DFT results

Crystal, Symmetry, System, Theory, Remark, Result, lab value
Co2Pd3Ni2, R3m, "(11-20) surface, 5.2 Å film", DFT (PBEsol), -, magnetic moment per atom 0.9 μB per atom, -
NiRh2O4, I41/amd, "Br substituting for O, 1 in 16", SOGGA, doubtful: it includes the strain energy of another functional's geometry, substitution energy E_sub 2.2 eV, -
Fe5Co7, P3m1, -, r2SCAN meta-GGA, -, density of states N(E) averaged over approximately E_F ± 0.4 eV 0.944 states/eV per atom; spin polarisation in the vicinity of the Fermi level -72.24 %; highest spin magnetic moment among all atomic sites 2.670 μB, -
HgCd₃S₄ (mercury cadmium sulfide), Amm2, -, DFT (PBEsol), -, calculated band gap 0.5 eV, -
Ti₃Se₄ (titanium selenide), C2/m, "(010) surface, 3.5-Å-thick slab", r2SCAN meta-GGA, -, γ_surf 0.5 J m-2, -
Eu2OI2, Ibam, "S substituting for O, 1 in 6", HSE06 hybrid DFT, doubtful: it includes the strain energy of another functional's geometry, substitution energy E_sub 1.9 eV, -
CsYZnSe₃ (cesium yttrium zinc selenide), Cmcm, -, r2SCAN meta-GGA, -, lattice parameter a 4.156 Å; unit cell dimension b 16.07 Å; c-axis length 10.98 Å, "a = 4.141, b = 15.815, c = 10.928 Å (153 K, diffraction, on the paper's own axes)"
Ag₃O₄ (silver oxide), P2₁/c, "(010) surface, 4.6-Å-thick slab", DFT (PBEsol), -, γ_surf 1.1 J m-2, -
La₃ZnAl₃Si₂ (lanthanum zinc aluminum silicide), P-62m, "(10-10) surface, 18.7-Å-thick slab", r2SCAN+SOC, -, density of states N(E) averaged over approximately E_F ± 0.2 eV 0.344 states/eV per atom, -
Y₅Bi₄Se (yttrium bismuth selenide), I4/m, "(100) surface, 9.7-Å-thick slab", HSE06 hybrid DFT, -, E_vac − E_F 3.4 eV, -
Sc₂Ti₂Sn₂O (scandium titanium tin oxide), I4/mmm, "(100) surface, 10.3-Å-thick slab", HISS, doubtful: it includes the strain energy of another functional's geometry, γ_surf 1.4 J m-2, -
TaCrGaC (tantalum chromium gallium carbide), P-3m1, -, HSE06 hybrid DFT, doubtful: it includes the strain energy of another functional's geometry, enthalpy of formation -0.1 eV per atom, -
intermetallic Nb₈Ir, Fmmm, -, HSE06 hybrid DFT, -, calculated band gap 0.0 eV, -
MgPb3S2Se2, R-3m, -, HSE06 hybrid DFT, -, cell volume per atom 26 Å³ per atom, -
intermetallic SrNi₂Ga₂, P4/nmm, "(100) surface, 6.3-Å-thick slab", r2SCAN meta-GGA, -, γ_surf 1.1 J m-2, -
Li3Ag8, C2/m, -, r2SCAN meta-GGA, -, crystal density 8.069 g cm⁻³; mean NN distance 2.834 Å; lattice parameter a 9.083 Å; unit cell dimension b 4.054 Å; c-axis length 10.20 Å; β (conventional cell) 104.4 °, -
intermetallic Ta₁₁Ru, Immm, "(001) surface, 20.6-Å-thick slab", SevenNet-0 (machine-learned potential), -, γ_surf 2.5 J m-2, -
CaMg₃B₁₆ (calcium magnesium boride), Pm, -, MACE-MPA-0 (machine-learned potential), -, compression modulus 170 GPa, -
Pd₄BiP (palladium bismuth phosphide), Cm, -, DFT (PBEsol), -, cell volume per atom 17 Å³ per atom, -
BaCrNiAs₂ (barium chromium nickel arsenide), I-4m2, "neutral Cr_Ni defect, 25-atom host supercell, chemical potentials taken from the elemental phases", r2SCAN meta-GGA, doubtful, formation energy E_f 0.5 eV, -
Cu₂CdSiTe₄, Aem2, -, r2SCAN meta-GGA, -, density of states N(E) averaged over approximately E_F ± 0.4 eV 0.242 states/eV per atom, -
In₂Al₃N₅ (indium aluminum nitride), C2, "(100) surface, 3.6-Å-thick slab", N12, -, calculated E_g (direct) 0.712 eV, -
InGa₃AsSb₃, Pm, "Te_Sb defect (site 2 of 3), 1/12 substitution", HSE06 hybrid DFT, -, substitution energy E_sub 0.0 eV, -
Ag₂CuSbS₄, I-42m, "As_S defect, 1/16 substitution", optPBE-vdW, -, density of states N(E) averaged over approximately E_F ± 0.4 eV 0.264 states/eV per atom, -